Computed values

compound  space group  system  method  volume per atom [Å³ per atom]  lab value
Cd$_{5}$SSe$_{3}$Te  R3m  -  Stillinger-Weber (force field)  28  -
KHBr$_{2}$  R$\bar{3}$m  -2.4% uniaxial strain parallel to [1$\bar{1}$00]  PBEsol  36  -
TiHfSe$_{2}$Te$_{2}$  P2/m  +2% uniaxial strain parallel to [010]  r2SCAN+D3(BJ)  27  -
Y4SbS3  Cmmm  -  MACE-MPA-0 (machine-learned potential)  23  -
Li$_{2}$NaTaS$_{4}$ (lithium sodium tantalum sulfide)  P$\bar{4}$2m  -  r2SCAN  32  -
CrRh  Pmma  at 4 GPa  r2SCAN  12  -
ZrBa$_{2}$Li$_{2}$SeS$_{4}$  C2/m  -  PET-OMat-S (machine-learned potential)  25  -
PtTi$_{2}$S$_{4}$Se$_{2}$  P3m1  -  HSE06+D3(BJ)  19  -
InPS$_{4}$  I$\bar{4}$  +1% uniaxial strain parallel to [001]  r2SCAN  25  unstrained InPS4 (I-4): volume 23.87 Å³/atom (diffraction)
Cu$_{3}$SbS$_{4}$  P$\bar{4}$3m  -  PBEsol  19  Cu3SbS4 (I-42m): volume 19.49 Å³/atom (diffraction)
tetragonal diiron boride  -  at p = 8 GPa  HSE06  9  Fe2B (I4/mcm) at ambient pressure: volume 9.24 Å³/atom (diffraction)
intermetallic NbCo$_{2}$  Immm  -  PET-OMat-S (machine-learned potential)  13  NbCo2 (Fd-3m): volume 12.95 Å³/atom (diffraction)
intermetallic Ni$_{2}$CuSn  P6$_{3}$/mmc  -  PBEsol  14  Ni2CuSn (Fm-3m): volume 13.05 Å³/atom (diffraction)
Lu$_{2}$YAlO$_{6}$ (lutetium yttrium aluminum oxide)  R$\bar{3}$  -  PET-OMAD-S (machine-learned potential)  12  -
Cd3HgSe4  I-42m  -  LDA  28  -
lithium metathiogermanate  Imm2  -  HSE06  20  -
In$_{2}$AlN$_{3}$ (indium aluminum nitride)  P3m1  -  vdW-DF-cx  14  -
CsZnBiF$_{6}$ (cesium zinc bismuth fluoride)  P312  -  r2SCAN  21  -
intermetallic SrCaLa$_{2}$Cu  P4/mmm  -  PBEsol  37  -
MgPdAgIn  F-43m  -  MACE-MPA-0 (machine-learned potential)  18  -
InAlP2  P3m1  at 1 GPa  PBEsol  23  -
Al$_{5}$AsSb$_{4}$  R3m  at p = 1.5 GPa  r2SCAN+D3(BJ)  27  -
intermetallic Ti$_{3}$NbPd$_{2}$  P4/mmm  -  r2SCAN  16  -
YRhP (yttrium rhodium phosphide)  P$\bar{6}$2m  -  PET-OMat-S (machine-learned potential)  17  -